Simulation summary

Hg1 I2 N1 P1 (Amm2), at p = 3 GPa | rev-vdW-DF2 | theoretical band gap 0.66 eV
Sn2Si2Ge3C (Cm), -1.5% biaxial strain in the (100) plane | PBE | longest distance from C to its first shell of neighbours 2.311 Å | strain normal to the (100) plane 0.684 %
ScAlO3 (C2/c) | PBE | volume 9.7 Å³/atom; vs experiment: ScAlO3 (Pnma): volume = 9.30 Å³/atom (293 K, diffraction)
CuBiSCl2 (Cmcm), -2% uniaxial strain along [010] | PBE (remark: without LO-TO splitting) | highest zone-center phonon frequency 310 cm-1
Ag5 F8 Fe1 (R3̄m) | r²SCAN | largest spin moment on one atom 4.260 μB
InGaZnO4 (R3m), +1.5% biaxial strain in the (0001) plane, other dimensions held | PBE | energy relative to the unstrained cell 5.751 meV/atom | mean in-plane stress, positive in tension 4.891 GPa
Nb1 P2 Ta1 (Imm2), +2.4% (010) biaxial strain | SevenNet-0 (machine-learned potential) | lowest optical phonon at the zone centre (negative if imaginary) 106.1 cm⁻¹
Mo1 S1 Se3 W1 (P3m1), -1.5% (0001) biaxial strain | PBE+D3(BJ) | theoretical smallest direct gap 1.685 eV
CdHgMn2S4 (P3m1) | PBEsol (remark: not the ground state) | volume 23.1 Å³/atom
Ge1 S2 Se2 Sn1, sheet, +2% uniaxial strain along the shortest lattice vector, other dimensions fixed | r²SCAN | mean distance to the nearest neighbour 2.526 Å | height between the outermost atoms 3.139 Å | shortest distance from Ge to its first shell of neighbours 2.506 Å | longest distance from Ge to its first shell of neighbours 2.540 Å
Cr2 Ge6 Ti1 (C222), -4.5% (001) biaxial strain | PBE | longest distance from Ge to its first shell of neighbours 2.676 Å | strain normal to the (001) plane 2.127 %
demicheleite-(Br) (BiSBr) (Pnma), uniaxially strained by +1.5% along [010] | PBE+D3(BJ) | mean electron effective mass 0.39 m_e